- FeMoO₅Pb in P1̄, #2: DFT (r2SCAN) maximum spin magnetic moment on a single atom 3.580 μB
- brannerite-type CuV2O6 in C2/m: LAK (remark: not the ground state) maximum spin magnetic moment on a single atom 0.709 μB; vs experimental value: CuV2O6 (triclinic, P-1): ordered moment 0.72 μB (for Cu, 0 K, powder neutron diffraction with NMR extrapolation)
- Mn₂O₁₃V₄ in Fmmm, #69: DFT (r2SCAN) maximum spin magnetic moment on a single atom 3.560 μB
- Ba₆Cr₅O₁₅ in R32, #155: PBE+U maximum spin magnetic moment on a single atom 2.880 μB
- Sc2CrFeO6 in R3: RPBE maximum spin magnetic moment on a single atom 3.834 μB
- Mn3PtAs in P-4m2: DFT (PBEsol) (remark: doubtful: two programs disagree under PBEsol) maximum spin magnetic moment on a single atom 3.282 μB
- chromium(III) metaphosphate in Cc, #9: PBE+U maximum spin magnetic moment on a single atom 2.890 μB
- hexagonal gadolinium(III) oxide, ε_[112̄0] = -1%, uniaxial: DFT (PBE) maximum spin magnetic moment on a single atom 6.880 μB
- Cr₄O₁₅Sn₅Zr in Cmm2, #35: DFT (r2SCAN) maximum spin magnetic moment on a single atom 2.760 μB
- CoCl2, sheet, +2.4% biaxial strain in its plane: DFT (r2SCAN) maximum spin magnetic moment on a single atom 2.620 μB, energy relative to the unstrained structure 7.534 meV per atom, mean normal membrane stress (tension positive) 1.324 N/m
- FeZnTe2 in P-4m2: WC maximum spin magnetic moment on a single atom 3.101 μB
- CoNi₂O₆W in R3, #146, P = 8 GPa: HSE03 maximum spin magnetic moment on a single atom 2.639 μB
- Sc4Mn2In5 in Ibam: DFT (PBE) maximum spin magnetic moment on a single atom 3.110 μB
- Na5CoSO2 in P4/mmm: vdW-DF-cx maximum spin magnetic moment on a single atom 1.698 μB
- Ca₂CrO₆Re in Fm3̄m, #225: DFT (r2SCAN) maximum spin magnetic moment on a single atom 2.590 μB
- FeLi₂P₂S₆ in P312, #149, ε_biax = +0.5% in the (0001) plane: PBEsol+U maximum spin magnetic moment on a single atom 3.678 μB
- Cu₃O₄Ti in P2/m, #10, P = 3 GPa: LAK maximum spin magnetic moment on a single atom 0.654 μB
- bismuth iron oxide in R3c, #161, ferromagnetic (0001) planes stacked antiferromagnetically: DFT (PBEsol) maximum spin magnetic moment on a single atom 3.456 μB; vs experimental value: BiFeO3 (R3c): ordered moment 3.75 μB (for Fe)
- NaFe2O3 in P-3m1: DFT (PBEsol) (remark: not the ground state) maximum spin magnetic moment on a single atom 3.838 μB
- F₆FeGaLi in P321, #150: PBE+U maximum spin magnetic moment on a single atom 3.790 μB
- manganese dichloride in C2/m, #12, ε_biax = -2.4% in the (001) plane: DFT (LDA) maximum spin magnetic moment on a single atom 4.440 μB
- MgMn₅S₃Se₃ in P3m1, #156, ε_biax = -1.5% in the (101̄0) plane: DFT (PBE) maximum spin magnetic moment on a single atom 4.391 μB, energy relative to the unstrained structure 2.320 meV per atom, mean in-plane stress (negative in compression) -0.969 GPa
- CuFeHf2O6 in R3: PBE+U maximum spin magnetic moment on a single atom 4.167 μB
- maricite sodium manganese orthophosphate in Pnma, #62, ε_biax = -1.5% in the (100) plane: DFT (PBEsol) (remark: not the ground state) maximum spin magnetic moment on a single atom 4.083 μB, energy relative to the unstrained structure 2.163 meV per atom, mean in-plane stress (negative in compression) -1.999 GPa
- CuLiMn₄S₈ in F4̄3m, #216, with the lattice vectors of LiCuTi₄S₈: DFT (r2SCAN) maximum spin magnetic moment on a single atom 3.519 μB
- FeO₆Sn₂Ta in Fm3̄m, #225: DFT (r2SCAN) (remark: not the ground state) maximum spin magnetic moment on a single atom 4.144 μB
- CuF₁₂FeRh₂ in P1̄, #2: HSEsol maximum spin magnetic moment on a single atom 4.133 μB
- Mn₂NiO₆Sn in R3, #146: HSE03 maximum spin magnetic moment on a single atom 4.308 μB
- perovskite potassium trifluoronickelate, ε_[110] = +2.4%, uniaxial: HSEsol maximum spin magnetic moment on a single atom 1.765 μB; vs experimental value: unstrained KNiF3 (cubic, Pm-3m): ordered moment 2.2 μB (for Ni, 4.2 K)
- Ni3SeO6 in P21/c: DFT (r2SCAN) maximum spin magnetic moment on a single atom 1.660 μB
- BaMnSb in Pnma, #62: DFT (PBE) maximum spin magnetic moment on a single atom 3.810 μB
- Mn2S3 in R-3c: DFT (PBEsol) (remark: not the ground state) maximum spin magnetic moment on a single atom 1.911 μB